crystal	symmetry	system	functional	remark	result	measured
rutile-type O2Si	-	pressure: 6 GPa	BKS (force field)	-	cell volume per atom 7.5 Å³/atom	O2Si (P42/mnm) at ambient pressure: volume 7.77 Å³/atom (diffraction)
Ag2InSb	P4/mmm	-	PET-OMat-S (machine-learned potential)	-	G_Hill 6.84 GPa; modulus of elasticity (Hill average) 19.75 GPa; C11 67.65 GPa; C12 51.05 GPa; C13 51.89 GPa; C33 82.86 GPa	-
MoS2Se6W3	-	atomically thin sheet	GGA-PBE	doubtful	electron affinity χ 3.57 eV	-
In3GaN3As	P3m1	-	GGA-PBEsol	-	enthalpy of formation 0.09 eV/atom	-
GePdPtSi	Pmc21	-	GGA-PBEsol	-	cell volume per atom 15.4 Å³/atom	-
magnesium mercury sulfide (Mg2Hg3S5)	Imm2	-	PBEsol0	-	computed band gap 2.31 eV	-
rubidium tin oxide (Rb2Sn2O5)	P4/mmm	uniaxial strain ∥ [100]: -2.4%	LAK	-	density of electronic states g(E) within roughly 0.2 eV on either side of the Fermi level 0.037 states/eV per atom	-
CGeSi4Sn2	Pm	-	GGA-PBE	-	cell volume per atom 21.6 Å³/atom	-
C5GeSi4	Cm	uniaxial strain ∥ [010]: +1.5%	GGA-PBE	-	longest Si–neighbour distance in the first coordination sphere 1.921 Å; mean ε_trans -0.224 %	-
Cd4Hg4S7Se	Pm	+1% biaxial strain in the (001) plane	GGA-PBEsol	-	longest Hg–neighbour distance in the first coordination sphere 2.647 Å; lattice strain Δd/d_0 of the (001) planes -1.151 %	-
gallium antimonide (GaSb)	P4/mmm	-	LDA	-	density of electronic states g(E) within roughly 0.2 eV on either side of the Fermi level 0.537 states/eV per atom; mean Fermi velocity ⟨v_F⟩ 9.730 10⁵ m/s	-
lanthanum zirconium tantalum oxide (LaZrTaO6)	P312	-	GGA-PBE	doubtful	electron band mass 2.03 m_0	-